Simulation summary

We ran HSEsol on ordered Sn0.25Ge0.75S [R3] and found that its theoretical band gap is 1.85 eV. Experimentally, Sn0.25Ge0.75S (Pnma) has a band gap of 1.4 eV (nanostructure, diffuse reflectance).
We ran hybrid DFT (HSE06) on CuAlSi2P4 [I-4] and found that its theoretical band gap is 1.66 eV.
When Cu6HfWTe8 [F-43m] is calculated with hybrid DFT (HSE06), the theoretical band gap is 1.27 eV.
We ran hybrid DFT (HSE06) on MnGa2Ge [P42/mnm] and found that its theoretical band gap is 0.11 eV.
When Na2S3 [C2/c] is calculated with DD-r2SCANH, the theoretical band gap is 2.81 eV.
We ran hybrid DFT (HSE06) on YRuBeB [Pna21] and found that its theoretical band gap is 0.42 eV.
When RbTlCdSe3 [C2/c] is calculated with hybrid DFT (HSE06), the theoretical band gap is 1.60 eV.
When BaCu2SnTe2Se2 [P3121] is calculated with hybrid DFT (HSE06), the theoretical band gap is 1.18 eV.